First-principles data

With r²SCAN, we obtain for a (110)-oriented surface of AlRu4Nb3 in P4/mmm (8.7 Å film) a calculated band gap of 0.00 eV.
Calculations on SiC in P42/mnm with GGA-PBEsol yield a volume of 10.8 Å³ per atom. In experiments on SiC (R3m), the volume is 10.36 Å³/atom (diffraction).
With optB88-vdW, we obtain for Au substituting for Pd in Heusler ScPd2In in Fm-3m (1 in 16) (remark: doubtful: it includes the strain energy of another functional's geometry) a substitution energy of 0.41 eV.
With HSE06, we obtain for a neutral vacant lanthanum site (next to 2 Pt, 1 S and 3 Se) in PtLa6Se3S2 in P-1 (36-atom cell, from the pure elements) (remark: doubtful: it includes the strain energy of another functional's geometry) a defect formation energy of 3.23 eV.
Calculations on Rh2ZrHf3 in P4mm with r²SCAN yield a density of states within about 0.4 eV of the Fermi level of 0.727 states/eV per atom.
With optPBE-vdW, we obtain for a selenium atom occupying a sulfur lattice site in 1T-NbS2 (5.56% Se) a density of states within about 0.4 eV of the Fermi level of 0.501 states/eV per atom.
With r²SCAN, we obtain for a vanadium atom occupying a molybdenum lattice site in MoSrO4 in P21/c (1 in 4) a calculated widest gap near the Fermi level of 3.541 eV and a calculated gap between filled and empty levels of 0.778 eV.
Calculations on a (110)-oriented surface of SnIrHf in F-43m (11.1 Å film) with vdW-DF-cx yield a work function of 4.27 eV.
Calculations on Hf substituting for Ta in 2H-TaS2 in P63/mmc (1 in 8) with TASK (remark: doubtful: the cells may differ in a second way, such as a distortion that only some of them made, so their differences needn't come from the stated change) yield a density of states within about 0.4 eV of the Fermi level of 0.446 states/eV per atom.
With HSE06, we obtain for a neutral antimony antisite on the arsenic site (site 2 of 3) in In8As7Sb in I-42m (32-atom cell) a calculated widest gap near the Fermi level of 0.320 eV and a calculated gap between filled and empty levels of 0.320 eV.
Calculations on a neutral vacant rubidium site in AgCaRb2F6 in P4/mmm (30-atom cell, from the pure elements) with LDA (remark: doubtful: it includes the strain energy of another functional's geometry) yield a defect formation energy of 5.48 eV.
Calculations on bcc In with r²SCAN (remark: doubtful) yield a density of states within about 0.4 eV of the Fermi level of 0.547 states/eV per atom.